Simulation summary

NbCo4Pt in F-43m, cubic | r²SCAN | Nb atomic magnetic moment μ(Nb): -0.51 Bohr magnetons | Co atomic magnetic moment μ(Co): 1.90 Bohr magnetons | Pt atomic magnetic moment μ(Pt): 0.10 Bohr magnetons
CuZnF6 in P-31c, trigonal | r²SCAN | Cu atomic magnetic moment μ(Cu): 0.81 Bohr magnetons | Zn atomic magnetic moment μ(Zn): -0.10 Bohr magnetons | F atomic magnetic moment μ(F): 0.04 Bohr magnetons
Ta4MnFe3 in P4/mmm, tetragonal | r²SCAN | Mn atomic magnetic moment μ(Mn): -0.10 Bohr magnetons
Na2VOF4 in C2/c | r2SCAN+U | V atomic magnetic moment μ(V): 0.73 Bohr magnetons | O atomic magnetic moment μ(O): -0.12 Bohr magnetons
MnFeGa in P6_3/mmc, hexagonal | r²SCAN | Mn atomic magnetic moment μ(Mn): 3.31 Bohr magnetons | Fe atomic magnetic moment μ(Fe): 2.74 Bohr magnetons | Ga atomic magnetic moment μ(Ga): -0.11 Bohr magnetons
EuInGe2O7 in C2 | r²SCAN | Eu atomic magnetic moment μ(Eu): 5.93 Bohr magnetons
NbI2Cl5 in I4mm, tetragonal | r2SCAN+rVV10 | I atomic magnetic moment μ(I): 0.06 Bohr magnetons
Tl2CrU2S6 in C2/m, monoclinic | r2SCAN+rVV10 | Cr atomic magnetic moment μ(Cr): 2.94 Bohr magnetons | U atomic magnetic moment μ(U): 2.17 Bohr magnetons
ZrNb3Ru4 in Pmmm, orthorhombic | r²SCAN | Zr atomic magnetic moment μ(Zr): -0.04 Bohr magnetons
Ni6Rh5Pt in Immm | r²SCAN | Pt atomic magnetic moment μ(Pt): 0.40 Bohr magnetons
Ti6InBi in Pm-3, cubic | r²SCAN | Ti atomic magnetic moment μ(Ti): 0.81 Bohr magnetons | In atomic magnetic moment μ(In): -0.03 Bohr magnetons | Bi atomic magnetic moment μ(Bi): -0.04 Bohr magnetons
HfMn3Rh4 in Im-3m, cubic | r²SCAN | Hf atomic magnetic moment μ(Hf): -0.18 Bohr magnetons | Mn atomic magnetic moment μ(Mn): 3.94 Bohr magnetons | Rh atomic magnetic moment μ(Rh): 0.53 Bohr magnetons
Y2Ti2Si2C in I4/mmm, tetragonal | r²SCAN | Y atomic magnetic moment μ(Y): 0.11 Bohr magnetons | Ti atomic magnetic moment μ(Ti): 0.34 Bohr magnetons | Si atomic magnetic moment μ(Si): -0.05 Bohr magnetons | C atomic magnetic moment μ(C): -0.07 Bohr magnetons
CrNi15Ge4 in P4/mmm | r²SCAN | Cr atomic magnetic moment μ(Cr): 2.27 Bohr magnetons
CsPuCl14 in C2 | r2SCAN+rVV10 | Pu atomic magnetic moment μ(Pu): 3.12 Bohr magnetons
Co3NiSb12 in R-3, rhombohedral | r²SCAN | Co atomic magnetic moment μ(Co): 0.22 Bohr magnetons | Ni atomic magnetic moment μ(Ni): 0.16 Bohr magnetons
Cs2Au2NpTe4 in C2/m, monoclinic | r2SCAN+rVV10 | Np atomic magnetic moment μ(Np): 3.62 Bohr magnetons
MnNiPdPt in Pmmm, orthorhombic | r²SCAN | Mn atomic magnetic moment μ(Mn): 3.97 Bohr magnetons | Ni atomic magnetic moment μ(Ni): 0.86 Bohr magnetons | Pd atomic magnetic moment μ(Pd): 0.32 Bohr magnetons | Pt atomic magnetic moment μ(Pt): 0.33 Bohr magnetons
MnNi3 in P6_3/mmc, hexagonal | r²SCAN | Mn atomic magnetic moment μ(Mn): 3.57 Bohr magnetons | Ni atomic magnetic moment μ(Ni): 0.76 Bohr magnetons [lab value: MnNi3 (alloy, Pm-3m): ordered moment 3.2 μB (for Mn, Neutron diffraction); MnNi3 (atomically ordered, Pm-3m): ordered moment 0.3 μB (for Ni)]
CsMgPuF6 in Imma, orthorhombic | r²SCAN | Pu atomic magnetic moment μ(Pu): 4.41 Bohr magnetons
AlNpF6 in Fm-3m, cubic | r2SCAN+U | Np atomic magnetic moment μ(Np): 3.46 Bohr magnetons
YUPu2N4 in P2/m | r²SCAN | Y atomic magnetic moment μ(Y): 0.04 Bohr magnetons | U atomic magnetic moment μ(U): -0.45 Bohr magnetons
Cs2LiCmCl6 in Fm-3m, cubic | r2SCAN+rVV10 | Cm magnetic moment: 6.65 Bohr magnetons
VNi2Pt5 in Pbam, orthorhombic | r²SCAN | V atomic magnetic moment μ(V): -1.03 Bohr magnetons | Ni atomic magnetic moment μ(Ni): 0.71 Bohr magnetons
NiPtCuAl in F-43m, cubic | r²SCAN | Ni atomic magnetic moment μ(Ni): 0.20 Bohr magnetons | Pt atomic magnetic moment μ(Pt): 0.04 Bohr magnetons
MnNi6Ge in P4/mmm, tetragonal | r²SCAN | Mn atomic magnetic moment μ(Mn): 3.55 Bohr magnetons
La2AgSn in Fm-3m, cubic | r²SCAN | La atomic magnetic moment μ(La): 0.24 Bohr magnetons | Ag atomic magnetic moment μ(Ag): 0.05 Bohr magnetons | Sn atomic magnetic moment μ(Sn): -0.08 Bohr magnetons
YbMoO4Cl in P-1, triclinic | r²SCAN | Yb atomic magnetic moment μ(Yb): 0.92 Bohr magnetons | Cl atomic magnetic moment μ(Cl): 0.04 Bohr magnetons
Tl2SrPaBr8 in P2/m, monoclinic | r2SCAN+rVV10 | Pa atomic magnetic moment μ(Pa): 0.96 Bohr magnetons
V6Cr5Mn in Immm, orthorhombic | r²SCAN | Mn atomic magnetic moment μ(Mn): 2.06 Bohr magnetons
CrPaTiO6 in P-31c, trigonal | r2SCAN+U | Cr atomic magnetic moment μ(Cr): 2.52 Bohr magnetons
NiClF2 in R-3m, rhombohedral | r2SCAN+U+rVV10 | Ni atomic magnetic moment μ(Ni): 1.74 Bohr magnetons | Cl atomic magnetic moment μ(Cl): -0.51 Bohr magnetons | F atomic magnetic moment μ(F): 0.10 Bohr magnetons